We ran PET-OMat-S (machine-learned potential) on L10 NiFe (remark: without LO-TO splitting) and found that its highest-frequency Γ mode without LO–TO splitting is 283 cm^-1.

We ran MACE-MPA-0 (machine-learned potential) on Ga4Al3As6Sb [I-4m2] and found that its heat of formation is -0.35 eV/atom.

We ran DFT-PBE on HfZr2N3 [C2/m] (ordered Immm structure) and found that its calculated bandgap energy is 0.00 eV.

When Hg3SSeTe [P3m1] is calculated with DFT-r2SCAN, the V/N is 30.5 Å³ per atom.

We ran DFT-PBE on PtRu2CoSi4 [Pm] and found that its near-Fermi-level density of states (DOS, window half-width ≈ 0.2 eV) is 0.286 states/eV per atom, its spin polarisation of the electronic states near the Fermi level is -3.76 % and its maximum local spin moment is 0.238 Bohr magnetons.

When Ga2AlN3 [P3m1] is calculated with MACE-MPA-0+D3(BJ) (machine-learned potential), the bulk elastic modulus is 172 GPa.

When CuSnO2 [P4mm] (-0.5% equibiaxial strain in (001)) is calculated with optB88-vdW, the average electron speed at the Fermi level is 4.608 10⁵ m/s.

When Ga4AlAs5 [Imm2] is calculated with DFT-r2SCAN, the unit cell dimension a is 4.010 Å, the cell length b is 20.04 Å, the cell length c is 5.668 Å, the D_calc is 4.961 g/cc, the mean distance to the closest neighbouring atom is 2.453 Å and the shortest Al–neighbor distance in the first coordination shell is 2.451 Å.

We ran WC on MnFeCo3Pd3 [P4mm] and found that its calculated bandgap energy is 0.00 eV.

We ran revPBE+D3(BJ) on Li6In5Al [P3m1] and found that its near-Fermi-level density of states (DOS, window half-width ≈ 0.4 eV) is 0.191 states/eV per atom.

When InAu3O2 [Pmma] is calculated with DFT-r2SCAN, the unit cell dimension a is 7.633 Å, the cell length b is 6.121 Å, the cell length c is 4.959 Å, the D_calc is 10.57 g/cc, the mean distance to the closest neighbouring atom is 2.094 Å and the shortest In–neighbor distance in the first coordination shell is 2.381 Å.

We ran DFT-PBEsol on CsCuH2O2 [C2] and found that its D_calc is 3.592 g/cc, its mean distance to the closest neighbouring atom is 1.431 Å, its unit cell dimension a is 7.738 Å, its cell length b is 6.506 Å, its cell length c is 4.486 Å and its interaxial angle β in the conventional cell is 109.4 deg.

We ran GW (G0W0@PBE) on WSTe [P-3m1] (-2.25% biaxial strain in the (0001) plane) and found that its calculated Eg^dir is 1.831 eV.

When a nanosheet of PbSe (uniaxially strained in-plane by +1%, normal to a shortest lattice vector) is calculated with rVV10, the electron affinity is 3.50 eV.

We ran DFT-PBEsol on LiMg2Pt [Fm-3m] (-0.5% biaxial strain in the (001) plane) and found that its minimum optical phonon frequency ω_min at the Γ point (imaginary modes negative) is 164.1 cm^-1.

We ran PET-MAD-S 1.6 (machine-learned potential) on LuNbO4 [P-4m2] (under an applied pressure of 5 GPa) and found that its V/N is 10.8 Å³ per atom.

We ran revPBE on Cu2NF [P-4m2] and found that its V/N is 12.5 Å³ per atom.

We ran DFT-PBEsol on AgAlMo2O8 [P2/c] and found that its V/N is 11.2 Å³ per atom.

When a sheet of NbWReS6 is calculated with DFT-r2SCAN, the calculated bandgap energy is 1.39 eV.

We ran DFT-PBE on FeBN2 [P-6m2] and found that its density of states at the Fermi level is 0.432 states/eV per atom and its average electron speed at the Fermi level is 3.118 10⁵ m/s.

We ran DFT-r2SCAN on wurtzite GaP [P63mc] and found that its V/N is 20.3 Å³ per atom. As measured, GaP (F-43m) has a volume of 20.24 Å³/atom (diffraction).

We ran DFT-PBEsol on Mg2SO [P4/mmm] (+1% biaxial (001) strain at constant perpendicular cell length) and found that its calculated bandgap energy is 3.02 eV.

We ran PET-OMAD-S+D3(BJ) (machine-learned potential) on SnO2 [Pbca] and found that its V/N is 12.6 Å³ per atom. When SnO2 (P42/mnm) is measured, the volume is 11.91 Å³/atom (diffraction).

We ran DFT-PBEsol on FeCo3Ni3Ge [P4mm] and found that its V/N is 10.7 Å³ per atom.

We ran DFT-PBEsol on Cd2Zn [P6_3/mmc] (under an applied pressure of 6 GPa) and found that its calculated bandgap energy is 0.00 eV.

We ran DFT-PBE on cubic perovskite CsPbBr3 and found that its V/N is 43.4 Å³ per atom. Measurements on it find a volume of 40.45 Å³/atom (diffraction).

When GaAl7P8 [Pm] (+2% uniaxial strain along [010], other dimensions held) is calculated with DFT-r2SCAN, the directionally averaged hole effective mass (harmonic mean) is 0.447 m_0, the strain energy is 4.110 meV atom⁻¹ and the stress along the uniaxial loading direction (positive for tension) is 3.160 GPa.

We ran HSE06@PBE on InGa3Se4 [P3m1] and found that its calculated Eg^dir is 1.196 eV.

We ran DFT-PBEsol on InGaAsSb [Ima2] and found that its ΔE vs. Pmm2 order is 1.589 meV atom⁻¹.

We ran DFT-r2SCAN on bcc Ta and found that its near-Fermi-level density of states (DOS, window half-width ≈ 0.2 eV) is 1.305 states/eV per atom and its average electron speed at the Fermi level is 5.956 10⁵ m/s.

When Cs4BiTaCl12 [R-3m] (+1% biaxial (0001) strain at constant perpendicular cell length) is calculated with r2SCAN+D3(BJ)-ATM, the calculated bandgap energy is 1.08 eV.

When PbSrTi2O6 [P4mm] is calculated with DFT-PBEsol, the calculated bandgap energy is 1.89 eV. Experimentally, Pb0.5Sr0.5TiO3 (alloy) has an optical gap of 3.55 eV (film).